Simulation summary

Calculations on a (001) slab of orthorhombic GeO₂ in Pnma (thickness t = 12.2 Å) with DFT-HSE06 yield a theoretical direct band gap of 2.585 eV. When bulk GeO2 (rutile, P42/mnm) is measured, the band gap is 4.68 eV (10 K, optical absorption).
With vdW-DF, we obtain for a slab model of the (111) surface of La₆In₂N (with a thickness of about 12 Å, orientation given in the ordered crystal's own axes) a D(E) averaged from about 0.2 eV below to about 0.2 eV above E_F of 1.207 states/eV per atom.
Calculations on triclinic W₈Sn₄TeS₁₅Se₈ in P1 with r²SCAN+rVV10 yield a cell parameter a of 9.165 Å, a unit-cell edge length b of 9.416 Å and a lattice parameter c of 9.418 Å.
With BEEF-vdW, we obtain for orthorhombic CsCoS₂ in Immm a D(E) averaged from about 0.4 eV below to about 0.4 eV above E_F of 0.942 states/eV per atom, an electron spin polarization in an energy window around E_F of -8.07 % and a largest local spin magnetic moment μ_spin of 1.767 Bohr magnetons.
With DFT (LDA), we obtain for hexagonal Ni₂Si in P6̄2m a formation energy of -0.66 eV/atom. In the lab, Ni2Si (Pnma) shows a formation enthalpy of -33.6 kcal/mol (298 K).
Calculations on RuCo in P3m1 with DFT-r2SCAN yield a D(E) averaged from about 0.4 eV below to about 0.4 eV above E_F of 0.986 states/eV per atom, an electron spin polarization in an energy window around E_F of -18.73 % and a largest local spin magnetic moment μ_spin of 1.920 Bohr magnetons.
With HISS, we obtain for a (101) slab of tetragonal PdAuIn₄ in P4/mmm (thickness t = 7.4 Å) a vacuum work function of 4.17 eV.
With DFT-PBEsol, we obtain for a slab model of the (100) surface of LaVO₃ (thickness ≈ 8 Å, Se substituted for the outermost O) an average nearest-neighbor distance ⟨d_NN⟩ of 2.114 Å, a thickness excluding van der Waals radii of 9.138 Å and a d_NN between a substituted site and the rest of the film of 2.425 Å.
With DFT-HSE06, we obtain for a neutral La-on-Sb antisite in Na2LaSbTe4 in P2/m (32-atom cell) a theoretical widest band gap in the vicinity of the Fermi level of 1.871 eV and a theoretical ε(lowest unoccupied) − ε(highest occupied) of 1.871 eV.
With DFT (LDA), we obtain for a neutral vacancy on the iridium sublattice in tetragonal TaRu₃IrCo₃ in P4̄m2 (32-atom cell, chemical potentials of the pure elements) (remark: doubtful: it includes the strain energy of another functional's geometry) a ΔE_f of 3.18 eV.
With DFT-r2SCAN, we obtain for monoclinic PdAuBi₄ in P2₁/c a volume of 27.1 Å³/atom.
Calculations on monoclinic Co₄P₄TeSe₃ in Pc with WC yield a theoretical electronic band gap of 0.54 eV.